Formula, Symmetry, System, Theory, Result, experiment
rhombohedral SrHfO3, "R-3c, No. 167", -, DFT (r2SCAN), frequency of the lowest Γ-point optical mode (negative values denote imaginary frequencies) -32.44 cm-1; mean clamped-ion dielectric constant 4.078; directionally averaged long-wavelength refractive index 2.019; birefringence Δn (ne − no) -0.026, -
tetragonal ordered ZrNiGe0.5Si0.5, "P4mm, No. 99", -, MACE-MPA-0 (machine-learned potential), atomic volume 16 Å^3/atom, -
L10 FePt, "P4/mmm, No. 123", at p = 6 GPa, DFT (PBEsol), magnetic moment 1.6 μ_B/atom, FePt (P4/mmm) at ambient pressure: net moment = 1.7 μB/atom
SiGe4C, P3m1, -, HISS, frequency of the lowest Γ-point optical mode (negative values denote imaginary frequencies) 74.20 cm-1, -